Simulation summary

1. ordered Cd$_{0.5}$Hg$_{0.5}$Te$_{0.5}$Se$_{0.5}$ in R3m: GGA-PBEsol lattice parameter a 4.471 Å, cell length c 21.87 Å, density ρ 6.838 g cm⁻³, mean nearest-neighbour (NN) spacing 2.686 Å, average distance from Te to its 4 nearest neighbors 2.791 Å
2. Ag$_{6}$InSn in P4/mmm: r²SCAN lattice parameter a 5.984 Å, cell length c 4.157 Å
3. CuNiS2 in P3m1, Mn substituting for Ni (site 3 of 3), 1 in 9: GGA-PBEsol lattice parameter a 3.600 Å, cell length c 16.37 Å, avg. dopant–NN distance (3 neighbors) 2.269 Å, atomic volume change ΔΩ/Ω$_{0}$ 0.565 %
4. Ge3Si5 in Cm, Bi substituting for Ge (site 3 of 3), 8.33% Bi: GGA-PBE lattice parameter a 13.19 Å, b 3.960 Å, cell length c 6.869 Å, avg. dopant–NN distance (4 neighbors) 2.689 Å, atomic volume change ΔΩ/Ω$_{0}$ 1.942 %
5. ordered Ba$_{0.5}$Sr$_{0.5}$NbO$_{3}$ in I4/mmm, point defect H$_{O}$, 1 out of 18: GGA-PBEsol lattice parameter a 5.736 Å, cell length c 8.077 Å, avg. dopant–NN distance (2 neighbors) 2.024 Å, atomic volume change ΔΩ/Ω$_{0}$ -0.078 %
6. 1H-CaAlSi: GGA-PBE lattice parameter a 4.211 Å, cell length c 4.386 Å, density ρ 2.345 g cm⁻³, mean nearest-neighbour (NN) spacing 2.712 Å, separation of the closest pair of atoms 2.431 Å [observed: a = 4.196, c = 4.414 Å (hexagonal 1H, flat AlSi planes, single crystal, synchrotron x-ray and neutron diffraction)]
7. YSc$_{4}$In$_{2}$N$_{7}$ in Cm: GGA-PBEsol lattice parameter a 14.11 Å, b 3.253 Å, cell length c 7.902 Å, density ρ 5.874 g cm⁻³, mean nearest-neighbour (NN) spacing 2.244 Å, β (conventional cell) 111.7 °
8. TaNb$_{2}$MoAs$_{8}$ in Cm, point defect Al$_{As}$ (next to 3 Nb and 2 Ta), 12.5% Al-doped: GGA-PBEsol lattice parameter a 13.64 Å, b 3.297 Å, cell length c 9.399 Å, avg. dopant–NN distance (5 neighbors) 2.808 Å, atomic volume change ΔΩ/Ω$_{0}$ 0.245 %
9. ordered Mg$_{0.25}$Zn$_{0.75}$O in Amm2: GGA-PBEsol lattice parameter a 3.261 Å, b 7.783 Å, cell length c 7.777 Å, density ρ 4.786 g cm⁻³, mean nearest-neighbour (NN) spacing 1.942 Å, separation of the closest pair of atoms 1.937 Å
10. Pb$_{3}$S$_{2}$Se in Immm: GGA-PBEsol lattice parameter a 4.218 Å, b 5.978 Å, cell length c 12.66 Å
11. ordered GaTe$_{0.5}$Se$_{0.5}$ in R3m, (0001) biaxial strain ε$_{∥}$ = -1%, ordered-cell indexing: PBE+D3(BJ) lattice parameter a 3.899 Å, cell length c 24.49 Å
12. ZrSSe, sheet: GGA-PBE lattice parameter a 3.736 Å, mean nearest-neighbour (NN) spacing 2.613 Å, thickness d from the bottommost to the topmost atom 3.026 Å, average distance from Se to its 3 nearest neighbors 2.709 Å
13. K2PtF6 in P-3m1, O substituting for F, 8.33% O: GGA-PBEsol (remark: doubtful) lattice parameter a 5.724 Å, cell length c 4.547 Å, average distance from the dopant site to its nearest neighbor 1.846 Å, atomic volume change ΔΩ/Ω$_{0}$ 0.679 %
14. spinel tricobalt tetrasulfide, point defect Se$_{S}$, 12.5% Se-doped: GGA-PBE lattice parameter a 9.352 Å, avg. dopant–NN distance (4 neighbors) 2.358 Å, atomic volume change ΔΩ/Ω$_{0}$ 1.925 %
15. Hf$_{2}$IrAgSn$_{2}$ in R3m: LDA lattice parameter a 4.453 Å, cell length c 21.74 Å
16. anti-ReO3 copper nitride: GGA-PBEsol lattice parameter a 3.773 Å [observed: a = 3.813 Å (anti-ReO3 type)]
17. Y$_{4}$Sb$_{2}$S$_{3}$ in P$\bar{6}$m2, point defect Ge$_{Sb}$ (site 1 of 2), 25% Ge-doped: r²SCAN lattice parameter a 8.485 Å, cell length c 3.948 Å, avg. dopant–NN distance (6 neighbors) 2.996 Å, atomic volume change ΔΩ/Ω$_{0}$ -1.016 %
18. WMoSe3Te in P3m1, Nb substituting for Mo (next to 6 Se), 1 in 6: rev-vdW-DF2 lattice parameter a 3.375 Å, cell length c 26.42 Å, avg. dopant–NN distance (6 neighbors) 2.589 Å, atomic volume change ΔΩ/Ω$_{0}$ 0.218 %
19. Cd5HgS5Se in P31m, As substituting for S (next to 4 Cd), 6.67% As: r²SCAN lattice parameter a 7.260 Å, cell length c 6.892 Å, avg. dopant–NN distance (4 neighbors) 2.596 Å, atomic volume change ΔΩ/Ω$_{0}$ 0.639 %
20. Bi$_{2}$O$_{2}$Se (bismuth oxyselenide) in I4/mmm, point defect As$_{Se}$, 1 out of 5: GGA-PBE lattice parameter a 3.920 Å, cell length c 12.53 Å, avg. dopant–NN distance (20 neighbors) 3.583 Å, atomic volume change ΔΩ/Ω$_{0}$ 0.667 %
21. YSc$_{2}$N$_{3}$ in I4/mmm, point defect C$_{N}$ (next to 5 Sc and 1 Y), 1 out of 15: r²SCAN lattice parameter a 3.314 Å, cell length c 13.91 Å, avg. dopant–NN distance (6 neighbors) 2.362 Å, atomic volume change ΔΩ/Ω$_{0}$ 0.775 %
22. RuC2 in Pmmn: r²SCAN lattice parameter a 2.539 Å, b 4.268 Å, cell length c 5.328 Å, density ρ 7.195 g cm⁻³, mean nearest-neighbour (NN) spacing 1.690 Å, separation of the closest pair of atoms 1.440 Å
23. RuCuGa$_{4}$ in Pmmm, point defect Mo$_{Ru}$, 1 out of 4: LDA lattice parameter a 3.206 Å, b 4.324 Å, cell length c 6.572 Å, avg. dopant–NN distance (8 neighbors) 2.572 Å, atomic volume change ΔΩ/Ω$_{0}$ 1.725 %
24. TiMoN$_{2}$ in P$\bar{3}$m1: GGA-PBEsol lattice parameter a 2.833 Å, cell length c 5.531 Å